formula, space group, system, method, remark, result, expt.
AlO8ScTa2, P2, -, HSE, -, strong optical absorption onset E_onset at 10 μm⁻¹ 5.846 eV; reflectivity at 589 nm 13.56 %; refractive index n (λ = 589 nm) 2.166; Im(ñ) at 589 nm 0.000; refractive index n (λ = 193 nm) 3.192; Im(ñ) at 193 nm 0.828, -
Cr2PtRh, Cmmm, -, TM, not the ground state; doubtful, cell volume per atom 13 A^3/atom, -
InMgRu, Amm2, -, HSE, -, cell volume per atom 17 A^3/atom, -
Al2SbAs, R-3m, -, PET-OMat-S (machine-learned potential), -, ΔEf -0.1 eV/atom, -
AuCaGeNaS4, C2, -, HSE, -, cell volume per atom 24 A^3/atom, -
Au2In3P2Sb3, C2/m, -, r²SCAN, doubtful: it includes the strain energy of another functional's geometry, ΔEf 0.0 eV/atom, -
AsNa9Te3, Pm-3m, -, PET-OMat-S (machine-learned potential), -, shear modulus (VRH average) 11.43 GPa; VRH Young's modulus 28.65 GPa; elastic tensor component C11 29.19 GPa; elastic tensor component C12 14.38 GPa; elastic tensor component C44 15.30 GPa; isotropic Poisson ratio (VRH) 0.253, -
TlY3, Pm-3m, "+1.5% (111) biaxial strain, out-of-plane dimension fixed", HSE, -, theoretical energy band gap 0.0 eV, -
tetragonal C2Y, I4/mmm, under uniaxial strain of -1% in the [110] direction, LDA, -, cell volume per atom 13 A^3/atom, unstrained C2Y (I4/mmm): volume = 13.95 Å³/atom (diffraction)
gamma''-NbNi3, -, (001) in-plane biaxial strain of +1.5%, TM, -, density of states within about 0.2 eV of the Fermi energy 0.439 states/eV per atom; Fermi-surface average of vF 3.898 10⁵ m/s, -
Ca3FeRuSe8, R3m, -, LDA, -, net magnetization 0.3 μB/atom, -
CHf3N2Nb, Imm2, -, optB88-vdW, doubtful: it includes the strain energy of another functional's geometry, ΔEf -1.4 eV/atom, -
Ti6TaAl5, P2/m, -, MACE-MPA-0 (machine-learned potential), -, cell volume per atom 17 A^3/atom, -
Rh3AgCu4, P2/m, -, PET-OMat-S (machine-learned potential), -, shear modulus (VRH average) 64.11 GPa; VRH Young's modulus 170.4 GPa; isotropic Poisson ratio (VRH) 0.329; longitudinal acoustic velocity (polycrystalline average) 4.936 km/s; polycrystalline shear wave velocity 2.494 km/s; Debye temperature ΘD from the average sound velocity 349.5 K, -
C12H10Cl2HgN2O4, P-1, -, LDA, -, CBM effective mass 4.62 mₑ, -
AlBi3O, Pm-3m, -, LDA, -, lowest Γ-point phonon frequency excluding acoustic modes (imaginary reported as negative) -62.27 1/cm, -
H-phase AlNTi2, -, -, r²SCAN, -, ΔEf -1.3 eV/atom, -
AlB4N5, I-4m2, (100) in-plane biaxial strain of -0.5%, GFN1-xTB (tight binding), -, cell volume per atom 7 A^3/atom, -
MoSe8Ti2Zr, C2/m, (100) in-plane biaxial strain of -1.5%, HISS, -, theoretical energy band gap 0.0 eV, -
B4ReU, Cmmm, -, GGA-PBEsol, -, ΔEf -0.6 eV/atom, -
Sb2U, P4/nmm, -, TASK, not the ground state, density of states within about 0.2 eV of the Fermi energy 1.222 states/eV per atom; DOS spin polarization near EF 77.57 %; largest on-site spin moment 2.157 Bohr magnetons, "ordered moment = 1.9 μB (ZrSiS type, for U)"
Al5Ni3, C2/m, (001) in-plane biaxial strain of -1.5%, r²SCAN, -, maximum first-shell Ni–neighbour separation r_max 2.829 Å; out-of-plane strain ε⊥ for the (001) orientation 1.380 %, -
AsNbPb, P4/nmm, -, vdW-DF-C09, -, theoretical energy band gap 0.0 eV, -
La2Sc2HfZrPt4, C222, +6.75% shear strain between [100] and [001], r²SCAN, -, theoretical energy band gap 0.0 eV, -